Simulation summary

[r²SCAN] double perovskite LiLa2RuO6, +1.2% biaxial strain in the (001) plane: maximum local spin moment = 2.019 Bohr magnetons, median of the optical transition energies = 6.623 eV, strain energy per atom = 1.726 meV atom⁻¹, avg. in-plane stress (+ = tension) = 2.145 GPa [measured: unstrained LiLa2RuO6 (P21/c): ordered moment 2.2 μB (for Ru, give or take 0.2, by neutron diffraction)]
[HLE16] MnGeF4 [#15]: maximum local spin moment = 4.726 Bohr magnetons
[LDA+U] potassium hypochromate [#121]: maximum local spin moment = 1.030 Bohr magnetons
[PBEsol] CuAs2O6 [#2]: maximum local spin moment = 0.570 Bohr magnetons
[HLE17] CdCoAl4O8 [#216]: maximum local spin moment = 2.627 Bohr magnetons
[r2SCAN+rVV10] MnCl2 [P21], on the lattice of CrCl2: maximum local spin moment = 4.532 Bohr magnetons
[PBEsol] Ca2CuF8 [#12], +3% biaxial strain in the (010) plane: maximum local spin moment = 0.504 Bohr magnetons, strain energy per atom = 9.825 meV atom⁻¹, avg. in-plane stress (+ = tension) = 4.359 GPa
[HSE06] MnPdSeS3 [#8], +1.6% uniaxial strain along [010]: maximum local spin moment = 3.579 Bohr magnetons
[PBEsol] Mg2Mn2S3Se [Cm]: maximum local spin moment = 4.082 Bohr magnetons
[LDA] BaVI4 [#10]: maximum local spin moment = 2.512 Bohr magnetons
[HSE06] wolframite-type NiMoO4 [P2/c], +1.6% uniaxial strain along [010]: maximum local spin moment = 1.734 Bohr magnetons, strain energy per atom = 1.292 meV atom⁻¹, uniaxial normal stress (compression negative) = 2.603 GPa [measured: unstrained NiMoO4 (C2/m): ordered moment 1.45 μB (for Ni, 1.5 K, neutron powder diffraction)]
[LDA] BaCr2O5 [#59], +4.5% uniaxial strain along [001], other dimensions held: maximum local spin moment = 1.731 Bohr magnetons